Computed values

crystal, symmetry, functional, remark, result, measured
ScGa2AlO6, R3, PBEsol, -, elastic constant C44 89.14 GPa; highest zone-centre vibration of the computed cell 674.9 cm⁻¹; Poisson's ratio (Hill average) 0.303; longitudinal speed of sound in a polycrystal 8.099 km/s; transverse speed of sound in a polycrystal 4.302 km/s; elastic Debye temperature 666.2 K, -
Pd-Ni compound Pd2Ni3, I4/mmm, MEAM (force field), -, elastic constant C44 91.32 GPa, -
bcc Fe, -, LDA, doubtful: the cell isn't fully relaxed, elastic constant C44 187.8 GPa; largest spin moment on one atom 2.037 μB; Poisson's ratio (Hill average) 0.297; longitudinal speed of sound in a polycrystal 7.265 km/s; transverse speed of sound in a polycrystal 3.905 km/s; elastic Debye temperature 593.3 K, "C44 = 118 GPa (bcc, single crystal, 298 K), ordered moment = 2.18 μB (for Fe, spin moment, 3d plus 4s, neutron diffraction), Poisson's ratio = 0.28 (α, bcc), longitudinal speed of sound = 5900 m/s (298 K), transverse speed of sound = 3.24 km/s (α, 298 K), Debye temperature = 453 K (calorimetric, fitted to heat capacity curve)"
Ti3Nb3Bi2, R32, SevenNet-0 (machine-learned potential), -, elastic constant C44 31.72 GPa, -
TaMo3N4, P-6m2, PET-OMat-S (machine-learned potential), -, elastic constant C44 237.3 GPa; Poisson's ratio (Hill average) 0.241, -
HgZnSSe, R3m, Stillinger-Weber (force field), -, elastic constant C44 25.63 GPa, -
iron nickel oxide Fe3Ni3O8, R-3m, CHGNet 0.3.0 (machine-learned potential), -, elastic constant C44 25.47 GPa; Poisson's ratio (Hill average) 0.348; longitudinal speed of sound in a polycrystal 5.123 km/s; transverse speed of sound in a polycrystal 2.471 km/s; elastic Debye temperature 373.6 K, -
BaTeO4, I41/a, MACE-MPA-0 (machine-learned potential), -, elastic constant C44 22.52 GPa; highest zone-centre vibration of the computed cell 737.0 cm⁻¹; Poisson's ratio (Hill average) 0.313; longitudinal speed of sound in a polycrystal 4.213 km/s; transverse speed of sound in a polycrystal 2.197 km/s; elastic Debye temperature 279.4 K, -
niobium tungsten molybdenum sulfide NbW2MoS8, P-6m2, PBE+D3(BJ), -, elastic constant C44 18.12 GPa; Poisson's ratio (Hill average) 0.224, -
tantalum ruthenium nitride TaRuN, P4/nmm, PET-MAD-S 1.6 (machine-learned potential), -, elastic constant C44 151.5 GPa, -
Pb4SnSe3Te2, R3m, MACE-MPA-0 (machine-learned potential), -, elastic constant C44 31.16 GPa, -
cadmium zirconium nitride CdZrN2, R-3m, PET-MAD-S 1.6 (machine-learned potential), -, elastic constant C44 43.36 GPa; Poisson's ratio (Hill average) 0.306, -
Ti6BGa2, P-62m, PET-OMAD-S (machine-learned potential), -, elastic constant C44 89.93 GPa; highest zone-centre vibration of the computed cell 596.8 cm⁻¹; Poisson's ratio (Hill average) 0.262; longitudinal speed of sound in a polycrystal 6.343 km/s; transverse speed of sound in a polycrystal 3.602 km/s; elastic Debye temperature 484.7 K, -
wurtzite GaN, P63mc, PBEsol, -, elastic constant C44 91.43 GPa; Poisson's ratio (Hill average) 0.261; longitudinal speed of sound in a polycrystal 7.364 km/s; transverse speed of sound in a polycrystal 4.187 km/s; elastic Debye temperature 616.2 K, "C44 = 105 GPa (wurtzite, single crystal, bulk), Poisson's ratio = 0.23 (wurtzite), longitudinal speed of sound = 8 km/s (wurtzite), transverse speed of sound = 4.444 km/s (single crystal, average of measured single-crystal elastic constants), Debye temperature = 636 K (wurtzite, 0 K, from elastic constants, derived from measured elastic constants)"
In3NPSb, P3m1, PET-OMAD-S (machine-learned potential), -, elastic constant C44 18.56 GPa; Poisson's ratio (Hill average) 0.360; longitudinal speed of sound in a polycrystal 3.907 km/s; transverse speed of sound in a polycrystal 1.827 km/s; elastic Debye temperature 211.1 K, -
Li3Cl2Br, I4/mmm, PBEsol, -, elastic constant C44 22.39 GPa; Poisson's ratio (Hill average) 0.231; longitudinal speed of sound in a polycrystal 4.825 km/s; transverse speed of sound in a polycrystal 2.855 km/s; elastic Debye temperature 361.9 K, -